Simulation summary

Calculations on the (001) face of Os1 Se2 in Pa3̄ (11.9 Å thick) with DFT-PBEsol yield an ionization potential (IP) of 4.85 eV.

With r²SCAN+D3(BJ), we obtain for a Bi dopant on a Te site (2-fold site) in S1 Sb2 Te2 in C2/m (12.5% Bi doping) an a-axis length of 15.88 angstrom, a lattice constant b of 4.155 angstrom, a lattice constant c of 9.049 angstrom, an avg. dopant–NN distance (2 neighbors) of 2.986 angstrom and a per-atom volume change ΔV/V_0 of -2.435 %.

With PET-OMat-S (machine-learned potential), we obtain for the (111) face of antifluorite K₂PtBr₆ (12.2 Å thick) a surface energy γ of 0.04 J/m2.

With BLYP, we obtain for a P dopant on a Se site in a sheet of Hf1 Se1 Te1 (1-in-12 replacement) (remark: doubtful: it includes the strain energy of another functional's geometry) a substitution energy of 1.10 eV.

With optB88-vdW, we obtain for the (112̄0) face of gray antimony (Sb) (8.8 Å thick) an E_vac − E_F of 4.41 eV. When Sb (R-3m) is measured, the work function is 4.5 eV.

Calculations on the (112̄0) face of alpha-NiS (5.1 Å thick) with DFT-PBE yield a surface energy γ of 0.62 J/m2.

Calculations on the (11-20) surface of Hg4ZnSe5 in R3m (8.7 Å film) with Stillinger-Weber (force field) yield a surface energy γ of 0.58 J/m2.

With DFT-PBE, we obtain for the (11-20) surface of TiWN in P3m1 (6.0 Å film) a surface energy γ of 2.65 J/m2.

With WC, we obtain for Ga2 In1 P2 Sb1 in P3m1 (remark: doubtful) a density of electronic states g(E) within roughly 0.4 eV on either side of the Fermi level of 0.147 states/eV per atom.

With DFT-PBE, we obtain for the (100) face of Hf1 Ni4 W1 in C2/m (15.6 Å thick) a theoretical band gap E_g of 0.00 eV.

Calculations on Hf1 O8 Ti2 Zr1 in P2 with WC yield a theoretical largest energy gap near the Fermi level of 2.798 eV and a theoretical energy separation between the highest filled and lowest empty states of 2.798 eV.

With DFT-PBEsol, we obtain for a neutral In vacancy (site 1 of 3) in GaIn3O6 in R3 (40-atom cell) a theoretical largest energy gap near the Fermi level of 1.379 eV and a theoretical energy separation between the highest filled and lowest empty states of 0.000 eV.

With DFT-PBE, we obtain for the (112̄0) face of Al1 In1 O4 Zn1 in R3m (6.6 Å thick) an ionization potential (IP) of 6.23 eV.

With HSE06@PBE, we obtain for 2H-WS₂ (remark: doubtful: the step to a band edge, which was taken from another method's bands, may not hold here) a theoretical largest energy gap near the Fermi level of 1.536 eV and a theoretical energy separation between the highest filled and lowest empty states of 1.536 eV. Measurements on it find a band gap of 1.35 eV (2H).

Calculations on the (101̄0) face of Al2 Ga1 In1 O6 in P3̄m1 (8.2 Å thick) with HSE06@PBE yield an electron affinity χ of 4.01 eV.

Calculations on the (001) face of CsGaS₂-mC16 (11.1 Å thick) with DFT-HSE06 yield a theoretical minimum direct energy gap of 3.683 eV.